Calculated properties

DFT (r2SCAN) gives AlIn5Sb5As (P3m1, No. 156) a density of 5.372 g cm⁻³, an average nearest-neighbor distance of 2.746 Å, an a-axis length of 4.541 Å, a c-axis length of 22.24 Å and a ⟨dNN⟩ (Sb site, 4-fold coordination) of 2.796 Å.

DFT-PBEsol gives Sc3VN4 (Cmmm) a computed band gap of 0.0 eV.

r2SCAN+D4 gives Zn5HgCdTe7 (R3m, No. 160) a formation enthalpy of -0.5 eV/atom.

DFT-PBEsol gives Pt2SSeTe2 (R3m, No. 160) a computed band gap of 0.0 eV.

r2SCAN+rVV10 gives ordered MgS0.25Se0.75 (Amm2, No. 38) a computed band gap of 3.3 eV.

PET-OMAD-S (machine-learned potential) predicts that Sn2PbZnP3Sb (P1, No. 1) has an average volume per atom of 27 Å³/atom.

EAM (force field) predicts that Pd3Ti2 (C2/m, No. 12) has an average volume per atom of 16 Å³/atom. Measurements on Pd3Ti2 (Cmcm) find a volume of 15.33 Å³/atom (diffraction).

DFT-PBEsol predicts that Cr2WTa (Fm-3m, No. 225) has an average volume per atom of 14 Å³/atom.

hybrid DFT (HSE06) gives InYO3 (Pnma, No. 62) an orientationally averaged effective hole mass (harmonic average) of 1.080 m₀.

DFT-PBEsol predicts that TaAs (I41md, No. 109) (at a pressure of 12 GPa) has a polycrystalline shear modulus in the Voigt-Reuss-Hill approximation of 112.7 GPa, an isotropic Young's modulus in the Voigt–Reuss–Hill (VRH) scheme of 292.6 GPa, a C11 of 373.0 GPa, a C12 of 220.3 GPa, a C13 of 175.9 GPa and a C33 of 309.8 GPa.

DFT (LDA) predicts that Nb3Sb (Pm-3n, No. 223) has a DOS near EF (about ±0.4 eV) of 0.737 states/eV per atom.

hybrid DFT (HSE06) gives BiSe2 (Ibam) a DOS near EF (about ±0.4 eV) of 0.193 states/eV per atom.